Compound  Space group  System  Theory  Result  expt.
β-magnesium molybdate  -  start: r²SCAN  GW (G0W0 from r2SCAN)  computed band gap 6.50 eV  optical gap = 4.97 eV (the energy at which the edge's Urbach tails converge, from 100 to 500 K, by optical absorption, on a single crystal)
IrAsSe  P213  -  r2SCAN+rVV10  volume 17.6 Å³/atom  -
Ca3MgZr4As8O32  I-42m  -  B3LYP  net moment 0.00 μB/atom  -
V2KTe3  R-3m  -  r2SCAN+rVV10  density 5.29 g/cm³; energy above competing phases 51 meV/atom; cohesive energy 3.74 eV/atom; states at Fermi level 0.95 per eV per atom  -